DFT results

HSEsol gives BaMn2Sb2 (I4/mmm) a formation energy of -0.79 eV/atom.

HSEsol predicts that pentasilver orthoperiodate (R-3c) has a lattice parameter a of 5.849 angstrom and a unit cell dimension c of 32.183 angstrom. Experimentally, it has a = 5.937, c = 32.147 Å (diffraction).

r²SCAN+D3 predicts that BeAl2O4 (Pnma) has a G (polycrystalline average) of 167 GPa, a polycrystalline elastic modulus E of 407 GPa, an orientation-averaged Poisson's ratio of 0.218, an elastic stiffness coefficient c11 of 454 GPa, an elastic stiffness coefficient c12 of 128 GPa and an elastic stiffness coefficient c13 of 112 GPa. Measurements on BeAl2O4 (Pnma) find a shear modulus of 160 GPa (single crystal, aggregate average of measured single-crystal elastic constants), a Young's modulus of 451 GPa (alexandrite) and a Poisson's ratio of 0.3.

r²SCANh predicts that rock salt zirconium(IV) carbide (Fm-3m) has an elastic stiffness coefficient c33 of 484 GPa, an elastic stiffness coefficient c44 of 173 GPa and an elastic stiffness coefficient c66 of 173 GPa. Experimentally, it has a C44 of 160 GPa (roughly, at room temperature, from phonon dispersion curves).

HSE06+D3 gives tetragonal Ru2Ge3 a formation energy of -0.56 eV/atom.

r2SCAN gives szomolnokite (FeSO4·H2O) (C2/c) an elastic stiffness coefficient c33 of 68.7 GPa, an elastic stiffness coefficient c44 of 23.9 GPa and an elastic stiffness coefficient c66 of 29.6 GPa.

revTPSS gives Ba2YCu3O7 (Pmmm) a net magnetization of 0.00 μB/atom.

optB86b-vdW gives manganous bromide (P-3m1) an atomic volume of 26.2 Å^3/atom.

PBE predicts that CsCl-type caesium iodide has an ω_max(Γ) with LO-TO splitting of 79.1 1/cm and a LO(Γ) frequency of 79.1 1/cm. Measurements on it find a zone-centre LO phonon of 88 cm⁻¹ (CsCl type).

revPBE gives Ti2AlN (P63/mmc) a longitudinal velocity of sound of 8.48 km s⁻¹, a transverse acoustic velocity of 5.22 km s⁻¹ and a Debye temperature TD of 721 K. Measurements on it find a longitudinal speed of sound of 8.7 km/s (polycrystal, ultrasonic pulse echo), a transverse speed of sound of 5328 m/s (211 MAX phase) and a Debye temperature of 740 K (211 MAX phase, from elastic constants).

HSE06+D3 predicts that Li2GeO3 (Cmc21) has a G (polycrystalline average) of 46.6 GPa, a polycrystalline elastic modulus E of 118 GPa, an orientation-averaged Poisson's ratio of 0.262, an elastic stiffness coefficient c11 of 144 GPa, an elastic stiffness coefficient c12 of 53.4 GPa and an elastic stiffness coefficient c13 of 54.8 GPa.

HSE06 predicts that Magnéli phase tetratitanium heptaoxide (structure from r2SCAN with a Hubbard U correction) has a calculated bandgap energy of 1.23 eV. As measured, Ti4O7 (phase not stated) has an optical gap of 0.25 eV (low-temperature phase, absorption onset near 5 um, optical absorption onset).